{"formula": "Ti3Pd2PtIn3", "sg": "P-62m", "xc": "DFT-r2SCAN", "density of states within about 0.4 eV of the Fermi energy [states/eV per atom]": 0.459, "spin polarization near EF [%]": 23.33, "modulus of rigidity (Hill average) [GPa]": 52.45, "isotropic Young's modulus in the Voigt–Reuss–Hill (VRH) scheme [GPa]": 139.4, "elastic tensor component C11 [GPa]": 226.6, "elastic tensor component C12 [GPa]": 115.3}
{"formula": "Na2IrF6", "sg": "P-31m", "case": "neutral Na vacancy, 27-atom cell", "xc": "DFT-HSE06", "computed largest Eg near the Fermi energy [eV]": 2.510, "computed E_gap (HOMO-LUMO) [eV]": 0.000, "M_tot per cell [Bohr magnetons]": 4, "largest atomic spin magnetic moment [Bohr magnetons]": 0.784}
{"formula": "SiSbSe3", "sg": "R-3", "xc": "TASK", "electron effective mass [m_e]": 0.25}
{"formula": "CaIr4Si2", "sg": "P42/mnm", "xc": "DFT-PBEsol", "density of states within about 0.4 eV of the Fermi energy [states/eV per atom]": 0.633}
{"formula": "V3Ag2", "sg": "I4/mmm", "xc": "BLYP", "density of states within about 0.2 eV of the Fermi energy [states/eV per atom]": 0.794}
{"formula": "NbCu2Zn3(1 1 0) surface", "sg": "P4/mmm", "case": "6.0 Å thick", "xc": "DFT-PBEsol", "remark": "doubtful", "density of states within about 0.2 eV of the Fermi energy [states/eV per atom]": 0.691}
{"formula": "Li2SrSe2", "sg": "P-3m1", "case": "neutral Sr interstitial, 30-atom cell, from the pure elements", "xc": "MS2", "remark": "doubtful: it includes the strain energy of another functional's geometry", "defect formation energy [eV]": 2.9}
{"formula": "CuAl2-type Ta2Ni", "case": "Sn atom occupying a Ta lattice site (Sn_{Ta}), 1 in every 16 substituted", "xc": "DFT-PBEsol", "energy of substitution [eV]": 0.3}
{"formula": "cesium tetrafluoroantimonate(III) (CsSbF4)", "sg": "C2", "xc": "r2SCAN+D3(BJ)-ATM", "computed lowest direct bandgap [eV]": 4.869}
{"formula": "copper(II) oxide (CuO)", "sg": "P4_2/mmc", "measured": "CuO (C2/c): volume 10.13 Å³/atom (diffraction)", "xc": "SevenNet-l3i5 (machine-learned potential)", "atomic volume [Å³ per atom]": 11}
{"formula": "SrPdIn3Ga", "sg": "Cm", "xc": "PET-OMat-S (machine-learned potential)", "formation energy per atom [eV per atom]": -0.5}
{"formula": "ZrSn2S5Se", "sg": "Cm", "xc": "r2SCAN+D3(BJ)", "remark": "doubtful", "harmonic mean of the directional hole effective masses [m_e]": 0.415}
{"formula": "CuSnBiSe3", "sg": "P21/m", "case": "neutral Bi vacancy, 24-atom cell, from the pure elements", "xc": "PET-OMat-S (machine-learned potential)", "defect formation energy [eV]": 1.1}
{"formula": "Hf2NbC3(0 0 1) surface", "sg": "I4/mmm", "case": "13.6 Å thick", "xc": "DFT (LDA)", "computed electronic band gap [eV]": 0.0}
{"formula": "VMo5Ge2", "sg": "P-4m2", "case": "neutral vanadium vacancy (Vac_{V}), calculated in a cell of 32 atoms", "xc": "DFT-PBEsol", "density of states within about 0.4 eV of the Fermi energy [states/eV per atom]": 0.542}
{"formula": "NpAsS(1 0 0) surface", "sg": "P4/nmm", "case": "3.8 Å thick", "xc": "DFT-r2SCAN", "density of states within about 0.2 eV of the Fermi energy [states/eV per atom]": 0.350, "spin polarization near EF [%]": 76.14, "largest atomic spin magnetic moment [Bohr magnetons]": 3.529}
{"formula": "RhAg2F8(1 0 0) surface", "sg": "C2/m", "case": "4.8 Å thick", "xc": "HISS", "remark": "doubtful: the cells may be in different spin or electronic states, so their differences needn't come from the stated change", "computed electronic band gap [eV]": 0.0}
{"formula": "spinel CdIn2O4", "sg": "Fd-3m", "measured": "volume 13.75 Å³/atom (diffraction)", "xc": "DFT-PBEsol", "atomic volume [Å³ per atom]": 14}
{"formula": "europium diiodide (EuI2)", "sg": "Pbca", "xc": "DFT-HSE06", "magnetization M [μB per atom]": 2.3}
{"formula": "Mg3Rh2Cu", "sg": "P4/mmm", "xc": "TASK", "density of states within about 0.2 eV of the Fermi energy [states/eV per atom]": 0.296}
{"formula": "Ba2CaYTe4", "sg": "P2/m", "xc": "r2SCAN+SOC", "density of states within about 0.4 eV of the Fermi energy [states/eV per atom]": 0.313}
{"formula": "Sr2MnNi3Ge4", "sg": "C222", "case": "Fe atom occupying a Ni lattice site (Fe_{Ni}) (5-fold site), 1 in every 9 substituted", "xc": "optPBE-vdW", "density of states within about 0.4 eV of the Fermi energy [states/eV per atom]": 0.683, "spin polarization near EF [%]": -6.35, "M_tot per cell [Bohr magnetons]": 10.32, "largest atomic spin magnetic moment [Bohr magnetons]": 3.060}
{"formula": "Ag6NiRh2Au3", "sg": "Cmmm", "xc": "DFT-HSE06", "magnetization M [μB per atom]": 0.2}
{"formula": "Cs2N3Br", "sg": "P4/mbm", "case": "neutral Br vacancy (V_{Br}), 24-atom cell, μi = μi(pure element)", "xc": "PET-OMat-S (machine-learned potential)", "defect formation energy [eV]": 3.9}
{"formula": "TiTe2", "sg": "R-3m", "case": "sheet, 1 layer", "xc": "mBEEF", "density of states within about 0.2 eV of the Fermi energy [states/eV per atom]": 0.411}
{"formula": "Cd2Hg2SSe3", "sg": "R3m", "case": "Te atom occupying a Se lattice site (Te_{Se}) (next to 3 Cd and 1 Hg), 1 in every 12 substituted", "xc": "PET-OMAD-S (machine-learned potential)", "energy of substitution [eV]": 0.4}
{"formula": "Ta2AlC MAX phase", "sg": "P63/mmc", "case": "Co substituting for Ta, 1 in 16", "xc": "DFT (LDA)", "density of states within about 0.4 eV of the Fermi energy [states/eV per atom]": 0.393}
{"formula": "Co3Si", "sg": "P6_3/mmc", "case": "In atom occupying a Co lattice site (In_{Co}), 1 in every 18 substituted", "xc": "vdW-DF3-opt2", "density of states within about 0.4 eV of the Fermi energy [states/eV per atom]": 1.266}
{"formula": "Mn3Al3Si2Ge", "sg": "Fmm2", "xc": "DFT (LDA)", "remark": "doubtful: it includes the strain energy of another functional's geometry", "energy relative to the composition-weighted average of MnAlSi and MnAlGe in their I4mm forms [meV per atom]": 7.128}
{"formula": "Be2Ru", "sg": "P6_3/mmc", "xc": "PET-OMat-S (machine-learned potential)", "atomic volume [Å³ per atom]": 10}
{"formula": "Cr2ZrS4", "sg": "C2/m", "xc": "DFT-PBEsol", "polycrystalline longitudinal sound velocity [km s⁻¹]": 6.060, "vt (polycrystal) [km s⁻¹]": 3.473, "Debye temperature derived from elastic moduli [K]": 444.2}
{"formula": "IrAu2Zn5", "sg": "C2/m", "case": "neutral B interstitial (B_{i}), 32-atom cell, μi = μi(pure element)", "xc": "DFT-HSE06", "remark": "doubtful: it includes the strain energy of another functional's geometry", "defect formation energy [eV]": 1.4}